With GW (G₀W₀@PBE), we obtain for HgBe3S2Se2 [Pmm2] (-0.8% equibiaxial strain in (001)) a calculated band gap of 2.4 eV.
With HSE, we obtain for MnCo2Ga3 [P4/mmm] (-2.4% equibiaxial strain in (110)) a calculated band gap of 0.0 eV.
Calculations on Al5As3Sb2 [Imm2] (+3% equibiaxial strain in (001)) with HSE yield a calculated band gap of 1.5 eV.
Calculations on CaZnGe [P6_3mc] (at p = 0.5 GPa) with LDA yield a calculated band gap of 0.0 eV.
With RS-DDH, we obtain for Ba2WO5 [Pnma] (+3.6% [100] uniaxial strain) a calculated band gap of 5.0 eV. Experimentally, unstrained Ba2WO5 (Pnma) has a band gap of 3.9 eV (powder, UV-vis diffuse reflectance).
Calculations on magnesium tin nitride [Pna2_1] with HSE yield a calculated band gap of 2.3 eV. When MgSnN2 (alloy, Fm-3m) is measured, the band gap is 2.3 eV.
Calculations on MgZn3STe3 [Pmm2] with HSE yield a calculated band gap of 1.9 eV.
Calculations on B4SbAs3 [P-43m] with DD-r2SCANH yield a calculated band gap of 1.6 eV.
Calculations on ScRu2Ga [Fm-3m] with HSE yield a calculated band gap of 0.0 eV.
With DD-r2SCANH, we obtain for sodium hydrogen selenate [I-4] a calculated band gap of 6.9 eV.
Calculations on yttrium bromide [C2/m] with LDA (VWN) yield a calculated band gap of 3.7 eV.
With HISS, we obtain for K3Bi3Te2SSe3 [Cm] a calculated band gap of 1.9 eV.